First-principles data

Crystal, Symmetry, System, Functional, Remark, Result, experimental value
In2GaAlSe6, Cm, -, GGA-PBEsol, -, hole mass (harmonic mean over directions) 0.566 m_e, -
Ge7C, P3m1, -, PET-MAD-S 1.6 (machine-learned potential), -, elastic constant C44 40.71 GPa, -
Li2VBiO6 (lithium vanadium bismuth oxide), #146, +1% equibiaxial strain in (0001), GGA-PBEsol, -, lattice constant a 5.261 Å; lattice constant c 14.02 Å; density 5.482 g/cm³; mean distance to the nearest neighbour 1.932 Å; shortest distance from Bi to its first shell of neighbours 2.065 Å; longest distance from Bi to its first shell of neighbours 2.225 Å, -
Ba-Cu compound BaCu, #221, -, r2SCAN+D4, -, density of states within about 0.2 eV of the Fermi level 0.906 states/eV per atom; mean Fermi velocity 5.410 10⁵ m/s, -
ZnSiS3, -, sheet, rev-vdW-DF2, -, energy of formation -0.5 eV per atom, -
TlScS2, P63/mmc, -, r²SCAN, doubtful: it includes the strain energy of another functional's geometry, energy of formation -1.6 eV per atom, -
MoWSe2Te2, #156, -, HSE06@PBE, -, theoretical smallest direct gap 0.997 eV, -
LaY2ScO6 (lanthanum yttrium scandium oxide), #146, under uniaxial strain of -1% in the [11-20] direction, LDA, -, "energy relative to the unstrained cell 0.830 meV/atom; uniaxial stress, positive in tension -1.957 GPa", -
MnP-type NiSi, Pnma, -, GGA-PBEsol, -, density of states within about 0.2 eV of the Fermi level 0.286 states/eV per atom, -
cubic LaAlO3, Pm-3m, -, HSE06@PBE, -, theoretical band gap 5.2 eV, LaAlO3 (phase not stated): band gap 5.8 eV
dihafnium sulfide (Hf2S), #194, pressure: 12 GPa, GGA-PBE, -, lattice constant a 3.281 Å; lattice constant c 11.59 Å; density 11.96 g/cm³; mean distance to the nearest neighbour 2.568 Å; shortest distance from Hf to its first shell of neighbours 2.568 Å; longest distance from Hf to its first shell of neighbours 2.568 Å, "Hf2S (P63/mmc) at ambient pressure: a = 3.377, c = 11.851 Å (powder, X-ray diffraction), density 11 g/cm³ (x-ray)"
AlIn7P6As2, #6, -, RPBE, -, hole mass (harmonic mean over directions) 0.169 m_e, -
Au-Ag-Al compound Au5Ag6Al3, #156, -, GGA-PBE, -, density of states within about 0.4 eV of the Fermi level 0.253 states/eV per atom, -
CuIn5Se8 (copper indium selenide), #216, -, r2SCAN+D4, -, density of states within about 0.4 eV of the Fermi level 0.269 states/eV per atom, -
Fe2Pd3Ag3, P4mm, -, EAM (force field), -, bulk modulus 143 GPa, -
ThFeSe3 (thorium iron selenide), #63, -, GGA-PBEsol, -, energy of formation -1.1 eV per atom, -
InSbSe2Te, #160, -, LDA, -, bulk modulus 40 GPa, -
MnBi2Te4, -, "sheet, +2% biaxial strain in its plane", SevenNet-0 (machine-learned potential), -, "energy relative to the unstrained cell 4.092 meV/atom; mean in-plane stress, positive in tension 1.351 N/m", -
KLiTa2Se6, R3, -, revPBE, -, theoretical smallest direct gap 0.460 eV, -
hafnium(IV) telluride (HfTe2), #164, -, LDA, -, density of states within about 0.2 eV of the Fermi level 0.308 states/eV per atom; mean Fermi velocity 5.176 10⁵ m/s, -
YLuO3 (yttrium lutetium oxide), #194, under uniaxial strain of -3.6% in the [0001] direction, GGA-PBEsol, -, "energy relative to the unstrained cell 10.62 meV/atom; uniaxial stress, positive in tension -6.223 GPa", -
MgCdMnO3, P3m1, on the lattice of MgCdZnO3, GGA-PBEsol, -, net moment 0.8 μB per atom, -
MoWS2Se2, #187, -, PET-OMAD-S+D3(BJ) (machine-learned potential), -, lowest optical phonon at the zone centre (negative if imaginary) 36.24 cm⁻¹, -
Co-Pt-Cu compound Co5Pt2Cu, #156, +1% equibiaxial strain in (0001), GGA-PBEsol, -, strain normal to the (0001) plane -0.717 %, -
FeSi-type ruthenium monosilicide, #198, -, GGA-PBEsol, -, energy of formation -0.7 eV per atom, RuSi (phase not stated): formation enthalpy -84.5 kJ/mol (298 K)
PbSiCSn, #160, pressure: 4.5 GPa, rev-vdW-DF2, -, change in volume -6.156 %, -
HfCo2Si2, I4/mmm, -, SevenNet-0 (machine-learned potential), -, volume 13 Å³ per atom, -
zinc diselenite (ZnSe2O5), #15, -, PBE+D3(BJ), doubtful, hole mass (harmonic mean over directions) 1.860 m_e, -
V4CN3, Pm-3m, -3.6% uniaxial strain along [001], PET-OMat-S (machine-learned potential), -, "energy relative to the unstrained cell 21.71 meV/atom; uniaxial stress, positive in tension -23.02 GPa", -
ZrSnS2Se2, #10, -, PBE+D3(BJ), -, energy of formation -0.9 eV per atom, -
LaCeSb2Te2, #99, -, PET-OMat-S (machine-learned potential), -, elastic constant C44 27.57 GPa, -
In4YSc3N8, P3m1, -, r²SCAN, -, mean electron mass 0.22 electron masses, -